First-principles data

1. RuLaGe [P4/nmm, tetragonal]: HISS calculated E_gap 0.00 eV
2. NbTiF6 [Fm-3m, cubic]: PBEsol+DMFT calculated E_gap 0.75 eV
3. MoHgO4 [C2/c, monoclinic], +2.4% (100) biaxial strain: HSE calculated E_gap 3.67 eV
4. In3BiSe6 [Pm, monoclinic]: r²SCAN+D3(BJ) calculated E_gap 1.01 eV
5. In2Zn2CdO6 [R3m, rhombohedral], pressure: 10 GPa: HSE calculated E_gap 2.17 eV
6. AgLi3 [Cmmm, orthorhombic]: HSE calculated E_gap 0.00 eV
7. CaO2 [Cmcm]: MGGAC calculated E_gap 3.30 eV
8. CuTi [Pmmm, orthorhombic], keeping the TiIr lattice: HISS calculated E_gap 0.00 eV
9. InAlN2 [R3m], +3% biaxial strain in the (10-10) plane, other dimensions held: B3PW91 calculated E_gap 1.91 eV; vs measured: Al0.5In0.5N (alloy, wurtzite, P63mc): optical gap = 2.56 eV (film, sputtered on sapphire, degenerate n-type 10^20-10^21 cm-3, Burstein-Moss shifted)
10. ordered Ta4Al0.5Ga0.5Ge [P422, tetragonal], -2.4% (001) biaxial strain: DFT-LDA calculated E_gap 0.00 eV
11. stannite CdCu2GeSe4, ε_[100] = +0.8%, uniaxial: HSE calculated E_gap 0.85 eV; vs measured: unstrained CdCu2GeSe4 (α, stannite type, I-42m): band gap = 1.29 eV
12. ordered HfZrCo2Zn0.5Cd0.5 [C2, monoclinic]: rev-vdW-DF2 calculated E_gap 0.00 eV
13. Al2MgSe4 [I-42m, tetragonal]: HSE calculated E_gap 3.09 eV
14. ordered Ge0.25Si0.75 [I-42d, tetragonal], +3% strain along [100], no Poisson relaxation: LC-ωPBE calculated E_gap 5.06 eV
15. Cd3In2GaBi3S3 [Cm]: HSE calculated E_gap 0.00 eV
16. Cu2HgSnTe4 [I-42m]: HSE calculated E_gap 0.37 eV
17. GaB2AlN3As [Pm, monoclinic]: HSE calculated E_gap 0.90 eV
18. SrS3 [P-421m, tetragonal]: evGW0@r²SCAN calculated E_gap 3.27 eV
19. WY6O12 [R-3, rhombohedral], +1.5% (11-20) biaxial strain: GGA-PBEsol calculated E_gap 3.12 eV
20. SrCuH3 [Cmc21], at 10 GPa: HSE calculated E_gap 2.40 eV
21. Zr2VAl3 [R-3m], +2.4% uniaxial strain along [0001], other dimensions held: MS2 calculated E_gap 0.00 eV
22. LaNaSe2 [R-3m, rhombohedral]: HSE06@PBE calculated E_gap 2.92 eV
23. MoNb3S8 [R3m, rhombohedral]: rMS-RPBEl calculated E_gap 0.00 eV
24. CuAgZr [P-6m2, hexagonal]: HSE calculated E_gap 0.00 eV
25. CaBa2SbBr2Cl [P4/mmm, tetragonal], keeping the Sr2CaSbBr2Cl lattice: HISS calculated E_gap 1.30 eV
26. Pt3HfS8 [P-3m1, trigonal], +3% (0001) biaxial strain: HSE06+D3(BJ) calculated E_gap 0.49 eV
27. Sr4Sb2O [I4mm, tetragonal], ε_[001] = +1%, uniaxial: HSE calculated E_gap 1.55 eV
28. BiBa4Te2Br [I4/mmm, tetragonal]: HSE calculated E_gap 1.10 eV
29. InBrCl2 [P1, triclinic]: GLLB-SC calculated E_gap 5.38 eV
30. GaAl3N3P [Amm2], -0.5% uniaxial strain along [010]: r²SCANh calculated E_gap 0.50 eV
31. Al3PtSr [I4mm, tetragonal]: HSE calculated E_gap 0.00 eV
32. β-TeO3, -4.5% (11-20) biaxial strain: HSE calculated E_gap 3.42 eV; vs measured: unstrained TeO3 (VF3-type rhombohedral (phase I, beta-TeO3), R-3c): band gap = 3.25 eV (powder)